compound  space group  system  theory  result  measured
Ga₂CdO₄  I4̄, #82  -  DFT (PBEsol)  bulk modulus 80 GPa  -
In4As3P  P-43m  +2.4% biaxial strain in the (001) plane  PBE+D3(BJ)  energy relative to the unstrained cell 6.571 meV/atom; mean in-plane stress, positive in tension 1.574 GPa  -
Pb₃La₄  I4̄3d, #220  -  vdW-DF-cx  density of states within about 0.4 eV of the Fermi level 0.695 states/eV per atom  -
Sc₂YN₃  P3̄m1, #164  -  PET-OMAD-S+D3(BJ) (machine-learned potential)  energy relative to the C2/m order with 50% unlike pairs -12.92 meV/atom  -
TiCs₂F₆  P3̄m1, #164  +1.2% uniaxial strain along [1-100]  DFT (LDA)  energy relative to the unstrained cell 0.283 meV/atom; uniaxial stress, positive in tension 0.524 GPa  -
TaCrN₂  R3̄m, #166  -  DFT (LDA)  density of states within about 0.2 eV of the Fermi level 0.482 states/eV per atom; mean Fermi velocity 5.361 10⁵ m/s; spin polarisation near the Fermi level -4.66 %; largest spin moment on one atom 1.772 μB  -
InB₅As₂Sb₄  P3m1, #156  -  MS2  density of states within about 0.4 eV of the Fermi level 0.097 states/eV per atom  -
Ta₂CaO₆  P4₂/mnm, #136  -  DFT (PBEsol)  density 7.320 g/cm³; mean distance to the nearest neighbour 2.018 Å; lattice constant a 4.864 Å; lattice constant c 9.549 Å; mean distance from the Ca site to its 6 nearest neighbours 2.303 Å  -
Ti₃C₂  R3m, #160  +1% biaxial strain in the (0001) plane  PET-OMat-S (machine-learned potential)  energy relative to the unstrained cell 2.916 meV/atom; mean in-plane stress, positive in tension 3.889 GPa  -
PdPtCs₄  R3̄m, #166  -  DFT (PBE)  mean electron effective mass 0.53 m_e  -
CuAuCsCl₃  Ama2, #40  -0.8% uniaxial strain along [100]  PET-MAD-S 1.6 (machine-learned potential)  energy relative to the unstrained cell 0.163 meV/atom; uniaxial stress, positive in tension -0.230 GPa  -
Ni2GeO4  Fd-3m  -0.75% biaxial strain in the (001) plane  DFT (LDA)  largest spin moment on one atom 1.526 μB  unstrained Ni2GeO4 (cubic, Fd-3m): ordered moment = 2.2 μB (for Ni, 4.2 K)
NiPd₂IrGe₂  P4̄m2, #115  +1.6% uniaxial strain along [001], other dimensions held  DFT (PBE)  mean distance to the nearest neighbour 2.472 Å; shortest distance from Ge to its first shell of neighbours 2.467 Å; longest distance from Ge to its first shell of neighbours 2.761 Å  -
TiTaSiGe  Cm  +1.8% shear strain between [001] and [010]  DFT (PBE)  density of states within about 0.2 eV of the Fermi level 0.499 states/eV per atom; mean Fermi velocity 4.375 10⁵ m/s; energy relative to the unstrained cell 0.950 meV/atom; shear stress 0.996 GPa  -
wurtzite BP  P6₃mc, #186  +0.5% biaxial strain in the (0001) plane  DFT (r2SCAN)  volume 11.8 Å³/atom  unstrained BP (F-43m): volume = 11.77 Å³/atom (diffraction)
GaInP₂  P3m1, #156  -0.8% uniaxial strain along [0001]  GFN1-xTB (tight binding)  energy relative to the unstrained cell 0.569 meV/atom; uniaxial stress, positive in tension -1.019 GPa  -